Simulation summary

| compound | symmetry | system | theory | volume [Å³/atom] | measured |
|---|---|---|---|---|---|
| ordered CdSe₀.₄Te₀.₆ | No. 12 | - | r²SCAN | 26.2 | - |
| Fe₃Ni₃Sn₂ | No. 187 | - | MACE-MPA-0 (machine-learned potential) | 13.6 | - |
| InNi₂Sb | No. 71 | at 8 GPa | RPBE | 15.7 | - |
| CdPbSSe | No. 160 | - | SevenNet-l3i5 (machine-learned potential) | 25.3 | - |
| AgAu₃Se₂ | No. 166 | - | r²SCAN | 20.5 | - |
| AgCu₂Sn₂ | No. 156 | - | SevenNet-l3i5 (machine-learned potential) | 19.1 | - |
| Cu₂MgO₅Zn₂ | No. 160 | - | MACE-MPA-0 (machine-learned potential) | 12.2 | - |
| GaAl3N4 | P3m1 | +1.6% uniaxial strain along [0001] | PBEsol | 10.8 | - |
| ordered W₀.₅Mo₀.₅C | No. 194 | -1.5% biaxial strain in the (0001) plane | PET-OMat-S (machine-learned potential) | 10.3 | - |
| SmCo8NiGa2 | I41/amd | - | PBE | 13.0 | - |
| HfNTi | No. 65 | -1% uniaxial strain along [100] | PET-OMat-S (machine-learned potential) | 13.8 | - |
| omeiite (As₂Os) | - | - | LDA | 16.9 | volume 16.82 Å³/atom (diffraction) |
| ordered InTe₀.₇₅S₀.₂₅ | No. 65 | - | PET-MAD-S 1.6 (machine-learned potential) | 31.5 | - |
| WRe | Pm-3m | at 16 GPa | EAM (force field) | 14.3 | - |
| KNi₂Se₂ | No. 139 | +0.8% biaxial strain in the (001) plane | PBEsol | 19.3 | unstrained KNi2Se2 (I4/mmm): volume 20.49 Å³/atom (diffraction) |
| ordered InP₀.₇₅As₀.₂₅ | No. 38 | -2% uniaxial strain along [001] | PBEsol | 25.9 | - |